formula	space group	expt.	theory	result
Pt8In2B	P4/mmm	-	r2SCAN meta-GGA	mean atomic volume 15.3 Å^3/atom
Rb8(O2)Br6	I4/mmm	-	r2SCAN+rVV10	volumetric mass density 3.17 g/cm3; decomposition energy (negative if stable) 20 meV per atom; cohesive energy (E_coh) 3.09 eV/atom
BaAl2O(BO3)2	C2	BaAl2O(BO3)2 (R32): optical gap 6.19 eV	r2SCAN meta-GGA	calculated minimum direct band gap 5.19 eV
Cr3MoO8	Immm	-	the learned potential PET-OMATPES, at its own relaxed structure and not DFT's	MLIP-relaxed volume 10.04 Å^3/atom; formation energy from a machine learning potential at its own optimized geometries -2.272 eV/atom; ML-potential decomposition energy (negative if stable, all structures relaxed with the same potential) 14 meV per atom